Computed values

formula & symmetry & system & theory & remark & result & lab value \\
\hline
orthorhombic MgGeN$_{2}$ & - & (010) face, 10.0 Å film & PBE & - & calculated band gap 2.18 eV & MgGeN2 (Pna21): band gap = 4.28 eV (film, optical transmittance) \\
GaAlP2 & Pmc21 & (010) surface, 6.7 Å film & HSE06@PBE & - & electron affinity 3.69 eV & - \\
Zn$_{4}$MgS$_{5}$ & #160 & (11$\bar{2}$0) face, 5.8 Å film & LDA & - & electron affinity 3.31 eV & - \\
SnCu$_{3}$ & #194 & (0001) face, 4.2 Å film & r2SCAN+SOC & - & density of states within about 0.2 eV of the Fermi level 0.479 states/eV per atom & - \\
Pt2Pd2Se4TeS3 & - & sheet & MS2 & - & calculated band gap 1.66 eV & - \\
Si$_{3}$CGe$_{2}$ & #119 & antimony-for-germanium substitution, 10% Sb & LDA & doubtful & lattice constant c 15.60 Å & - \\
bcc Ta & - & (110) face, 9.3 Å film & MS2 & - & density of states within about 0.2 eV of the Fermi level 1.270 states/eV per atom & - \\
Bi$_{2}$SnSe$_{2}$Te$_{2}$ & #160 & isolated sheet, 1 layer & r2SCAN & doubtful & ionization energy 4.56 eV & - \\